DFT results

Formula	Symmetry	System	Theory	Remark	Result	expt.
Cd7Se2Te5	#12	-	DFT-HSE06	-	theoretical E_gap 0.0 eV	Cd7Se2Te5 (alloy, F-43m): band gap = 1.39 eV (film, 295 K, band-edge)
GaRuSc2	#123	at 1.5 GPa	DFT-HSE06	without LO-TO splitting	highest Γ-point phonon frequency 326 1/cm	-